Simulation summary

According to r²SCAN, HfO2 in Pnma has a V/N of 11.1 Å³/atom. In experiments on HfO2 (P21/c), the volume is 11.53 Å³/atom (diffraction).

At the r²SCAN level, LaRh₂Pt₃ intermetallic in No. 191 shows a V/N of 18.1 Å³/atom.

At the r²SCAN level, KAlTiO4 in P63 shows a V/N of 16.4 Å³/atom.

According to r²SCAN, Sr₂CdO₃ (strontium cadmium oxide) in No. 62 has a V/N of 16.9 Å³/atom.

At the GGA-PBE level, Rb₂HfF₆ (rubidium hexafluorohafnate) in No. 164 shows a V/N of 18.6 Å³/atom. Measurements on Rb2HfF6 (P-3m1) find a volume of 17.43 Å³/atom (diffraction).

According to r²SCAN, SrCo₃Ga₂ intermetallic in No. 191 has a V/N of 16.2 Å³/atom.

According to r²SCAN, Sr2PdTeO6 in P21/c has a V/N of 13.4 Å³/atom.

At the r²SCAN level, Cs₃Au₃Sb₂ (cesium gold antimonide) in No. 63 shows a V/N of 40.7 Å³/atom.

At the GGA-PBE level, SnO (tin monoxide) in No. 57 shows a V/N of 19.6 Å³/atom. In experiments on SnO (P4/nmm), the volume is 18.13 Å³/atom (296 K, diffraction).

According to r²SCAN, VFeP₂ (vanadium iron phosphide) in No. 31 has a V/N of 12.8 Å³/atom.

At the r²SCAN level, Si₂B₂ON₄ in No. 5 shows a V/N of 11.9 Å³/atom.

At the r²SCAN+U level, LiCo₃O₅ (lithium cobalt oxide) in No. 2 shows a V/N of 8.9 Å³/atom.